Calculated properties

Formula & Space group & Case & experimental value & Method & Remark & Result \\
\hline
Ba$_6$Mg$_{23}$Si(100) slab & Fm$\bar{3}$m, no. 225 & - & - & DFT-r2SCAN & - & specific surface energy 0.55 J/m² \\
LiCa2SbO & P4/mmm & - & - & HSE06 with spin-orbit coupling where it matters, averaged at 300 K, over all directions & - & ⟨m$_h$*⟩ (HSE06) 0.17 m₀ \\
AlBO3 & C2/c & - & AlBO3 (R-3c): volume 7.91 Å³/atom (diffraction) & DFT-r2SCAN & - & atomic volume 10.6 Å³ per atom \\
TiNi4H & Cmmm & - & - & DFT-r2SCAN & - & net magnetization 0.00 μ_B/atom \\
CuPtTe$_2$ & P$\bar{3}$m1, no. 164 & - & - & DFT-r2SCAN & - & net magnetization 0.00 μ_B/atom \\
Mn$_5$H$_2$F$_8$ & C2/m, no. 12 & - & - & r2SCAN+U & - & atomic volume 13.1 Å³ per atom \\
Co$_3$Ru & P$\bar{6}$m2, no. 187 & - & - & DFT-r2SCAN & - & bulk modulus B$_0$ 241 GPa \\
SnGe7B24 & Cm & - & - & DFT-HSE06 & - & theoretical band gap 1.76 eV \\
Y3AlSi5 & P-62m & spin-orbit: if heavy & - & isotropic Eliashberg theory in r2SCAN & - & r2SCAN superconducting transition temperature from isotropic Eliashberg theory including any spin-orbit correction 4.4 K \\
HgZn$_4$Si$_5$As$_{10}$ & I$\bar{4}$, no. 82 & - & - & r2SCANh & - & electronic dielectric constant 10.81; min. optical phonon freq. (Γ point) 45 cm⁻¹; highest Γ-point phonon frequency including LO–TO splitting 415 cm⁻¹ \\
distrontium iridium tetroxide (Sr$_2$IrO$_4$) & Cmce, no. 64 & - & - & DFT-r2SCAN & - & modulus of rigidity 57 GPa; tensile modulus 151 GPa \\
CuBe$_4$Al & F$\bar{4}$3m, no. 216 & - & - & DFT-r2SCAN & - & formation energy -0.09 eV per atom \\
Ga$_3$AsS$_3$ & Cm, no. 8 & - & - & r2SCAN+rVV10 & - & bulk modulus B$_0$ 48 GPa \\
V$_2$SnC MAX phase & - & compare: mixture & - & PBEsol against the same mixture relaxed again & - & formation energy with respect to competing phases (PBEsol) -14 meV per atom \\
beryllium telluride (BeTe) & P4$_2$/mnm, no. 136 & - & BeTe (zinc blende, F-43m): electronic permittivity 7 (298 K, infrared reflection) & DFT-r2SCAN & - & electronic contribution to the dielectric constant from r2SCAN 6.53 \\
Mn$_2$HF$_3$ & P4$_2$/m, no. 84 & - & - & r2SCAN+U & - & highest magnetic moment on any atom 4.25 Bohr magnetons; saturation magnetisation μ_0M_s 0.00 T; energy gain of the FM state over the most stable alternative spin configuration -37 meV per magnetic atom \\
Ba$_2$MoO$_5$ & P4mm, no. 99 & - & - & DFT-r2SCAN & without LO-TO splitting & maximum zone-center phonon frequency (no LO-TO splitting) 772 cm⁻¹ \\
Fe$_2$Co$_3$Al & Cmmm, no. 65 & - & - & DFT-PBEsol & - & ρ$_{ph}$(300 K) along the most conductive axis 4.54 micro-ohm cm; mean current spin polarization ⟨P⟩ (e-ph scattering only) 88 %; magnitude of the mean spin polarization P of the phonon-limited conductivity 88 %; max. current spin polarization P$_{max}$ over all directions (e–ph scattering only) 95 % \\
VW6O12 & R3 & - & - & r2SCANh & - & atomic volume 12.8 Å³ per atom \\
antiperovskite Nd$_3$InN & - & - & - & DFT-r2SCAN & 4f moments left out & net magnetization 0.00 μ_B/atom \\
Ti$_2$MoB & Cmcm, no. 63 & - & - & DFT-r2SCAN & - & modulus of rigidity 58 GPa; tensile modulus 157 GPa \\
Au10Ga2Al33N35 & P3m1 & (0001) surface & - & DFT-PBEsol & - & specific surface energy 0.99 J/m² \\
lithium niobite (LiNbO$_2$) & P6$_3$/mmc, no. 194 & - & - & DFT-r2SCAN & - & electronic dielectric constant 8.26; min. optical phonon freq. (Γ point) 71 cm⁻¹; highest Γ-point phonon frequency including LO–TO splitting 733 cm⁻¹ \\
ZnSi$_2$S & R3m, no. 160 & - & - & r2SCAN+rVV10 & - & atomic volume 19.8 Å³ per atom \\
Mg$_2$As$_2$Te$_2$Se$_3$ & P$\bar{3}$m1, no. 164 & temperature: 300 & - & derived from AMSET without the carriers' screening of phonons (r2SCAN's bands fitted to HSE06's, with spin-orbit coupling), and from the phonons' Boltzmann equation (r2SCAN+rVV10) & - & n-type zT_max at 600 K with κ$_{lat}$ extrapolated from 300 K 0.71 \\
ScGeSb & P4/nmm, no. 129 & spin-orbit: if heavy & - & the Boltzmann equation for a metal (on r2SCAN's electron-phonon coupling, with PBEsol's spin-orbit correction) & - & ρ$_{ph}$(300 K) from r2SCAN with any SOC correction 35.80 micro-ohm cm; ρ$_{ph}$(300 K) along the most conductive axis 26.93 micro-ohm cm; resistivity anisotropy ρ$_{max}$/ρ$_{min}$ 3.90; electron λ$_{mfp}$ (300 K, r2SCAN, any SOC correction applied) 3.7 nm; electron transport relaxation time τ$_{tr}$ at 300 K (Drude model, r2SCAN, incl. any SOC correction) 4.9 fs; ρ(300 K) for 8 nm × 8 nm wire (r2SCAN, SOC-corrected where applicable) 39.7 micro-ohm cm \\
Ti$_3$Mo$_5$Rh$_2$ & P4/mmm, no. 123 & - & - & DFT-r2SCAN & - & formation energy -0.40 eV per atom \\
Nb$_2$GaN & P6$_3$/mmc, no. 194 & - & - & DFT-r2SCAN & - & density ρ 8.10 g/cc; E$_{hull}$ (compound itself excluded from the hull) 82 meV per atom; E$_{coh}$ per atom 5.93 eV per atom; N(E$_F$) 0.28 per eV per atom \\
BaPbSi$_2$O$_6$ & Cmcm, no. 63 & - & - & DFT-r2SCAN & - & net magnetization 0.00 μ_B/atom \\
AgAlSi$_2$AsP$_3$ & P1, no. 1 & - & - & DFT-HSE06 & - & theoretical band gap 1.75 eV \\
CrIr$_2$V$_3$O$_{12}$ & Cmmm, no. 65 & - & - & r2SCAN+U & - & density ρ 7.11 g/cc; E$_{hull}$ (compound itself excluded from the hull) 44 meV per atom; N(E$_F$) 0.30 per eV per atom \\
CaIn2Se3 & P-3m1 & - & - & r2SCAN+rVV10 & - & reflectivity difference ΔR between polarisations at λ = 555 nm 1 points \\